At the revPBE level, rhombohedral VAlC2 (R3m) shows a volume of 12.1 Å³/atom. At the MACE-MPA-0 (machine-learned potential) level, rhombohedral Cs6OCl4 (R-3c) shows a volume of 40.8 Å³/atom. Experimentally, it has a volume of 38.18 Å³/atom (diffraction). According to r2SCAN, cubic AlAg2Mg (Fm-3m) has a volume of 16.8 Å³/atom. At the MACE-MPA-0 (machine-learned potential) level, trigonal AlScYN3 (P3m1) shows a volume of 11.5 Å³/atom. At the PBEsol level, monoclinic Ta2ScLaO8 (Cm) (-2% axial strain in the [100] direction) shows a volume of 13.1 Å³/atom. According to GFN1-xTB (tight binding), GeSi9 (R3m) has a volume of 22.2 Å³/atom. At the PET-OMat-S (machine-learned potential) level, tetragonal Co8MoNb2Ti (P-4m2) (ε_biax = -2% in the (100) plane) shows a volume of 12.1 Å³/atom. At the SevenNet-0 (machine-learned potential) level, tetragonal Ca4CI4 (I4/mmm) (at a pressure of 3 GPa) shows a volume of 27.7 Å³/atom. According to SevenNet-l3i5 (machine-learned potential), rock-salt RbBr (Fm-3m) (+2% biaxial strain in the (001) plane) has a volume of 45.1 Å³/atom. Experimentally, unstrained RbBr (Fm-3m) has a volume of 40.65 Å³/atom (diffraction). At the MACE-MPA-0 (machine-learned potential) level, cubic spinel zinc indate (ε_biax = -0.5% in the (001) plane) shows a volume of 13.2 Å³/atom. According to MACE-MPA-0+D3(BJ) (machine-learned potential), hexagonal SnMgNa2 (P63/mmc) (+2% axial strain in the [0001] direction) has a volume of 26.4 Å³/atom. Experimentally, unstrained SnMgNa2 (P63/mmc) has a volume of 27.85 Å³/atom (293 K, diffraction). According to LAK, rock-salt columbium carbide (Fm-3m) has a volume of 11.5 Å³/atom. Experiment gives it a volume of 11.16 Å³/atom (diffraction). At the SevenNet-l3i5 (machine-learned potential) level, CaCH2O3Cl (C2/m) (+2% biaxial strain in the (001) plane) shows a volume of 12.6 Å³/atom. Measurements on unstrained CaCH2O3Cl (C2/m) find a volume of 11.88 Å³/atom (diffraction). According to LDA, trigonal Pb3S2Se (P-3m1) has a volume of 25.9 Å³/atom. At the PBEsol level, monoclinic TiZr2Pb3O9 (Pm) (ε_biax = +2% in the (001) plane) shows a volume of 14.1 Å³/atom. At the PBEsol level, monoclinic Ni6ScC2Te2 (Pm) (ε_biax = -1.2% in the (100) plane) shows a volume of 14.1 Å³/atom.